1. Pb2Sn2I7Br, sheet, +4% biaxial strain in its plane: DFT (r2SCAN) energy relative to the unstrained structure 11.50 meV per atom, average in-plane stress (tensile positive) 0.715 N/m
2. CrI2 (P21), -2% uniaxial strain along [100]: PBE+D3(BJ) atomic volume 31.1 Å³/atom; vs experimental value: unstrained CrI2 (Cmc21): volume = 33.43 Å³/atom (diffraction)
3. PdRuGe₂ (P2₁), biaxial ε∥ = -1.2%, (001) plane: MACE-MPA-0 (machine-learned potential) energy relative to the unstrained structure 2.471 meV per atom, average in-plane normal stress (+ tensile, − compressive) -2.239 GPa
4. AlGa₂In₃Sb₆ (Cm): r2SCAN+D3(BJ) electron band mass 0.04 m₀